Calculated properties

Task: estimate the r2SCAN result for Nb2Ta2SiC2 [R3m] (R3m ordering, 29% unlike pairs).
Answer: volume 14 Å³ per atom

Q: What does MS-B86bl give for body-centered cubic tungsten?
A: The volume is 16 Å³ per atom.
Experiment gives it a volume of 15.85 Å³/atom (298 K, diffraction).

Task: estimate the AM05 result for ScP [P-6m2].
Answer: volume 19 Å³ per atom
In the lab, ScP (Fm-3m) shows a volume of 18.74 Å³/atom (diffraction).

Task: estimate the PET-OMat-S (machine-learned potential) result for V4O5 [I4/m].
Answer: volume 11 Å³ per atom

Task: estimate the r2SCAN result for ordered In0.4Ga0.6P [Imm2] (biaxially strained by +0.8% in the (100) plane).
Answer: volume 23 Å³ per atom

Q: What does r2SCAN give for Au2MgCa2 [Immm]?
A: The volume is 24 Å³ per atom.

Task: estimate the PBEsol result for Tl2Ca6O [Fm-3m].
Answer: volume 26 Å³ per atom

Task: estimate the PET-OMat-S (machine-learned potential) result for CuCo2Sr2O5 [Amm2].
Answer: volume 14 Å³ per atom

Task: estimate the PBEsol result for rock-salt titanium carbide [Fm-3m].
Answer: volume 10 Å³ per atom
Experiment gives TiC (Fm-3m) a volume of 10.13 Å³/atom (diffraction).

Q: What does PBEsol give for GaCa2O3Br [P4/nmm] (at 9 GPa)?
A: The volume is 13 Å³ per atom.

Q: What does PBEsol give for SnCuAuTe3 [P2_1/m]?
A: The volume is 25 Å³ per atom.

Q: What does r2SCAN give for Rh5Ta3 [Cmmm]?
A: The volume is 15 Å³ per atom.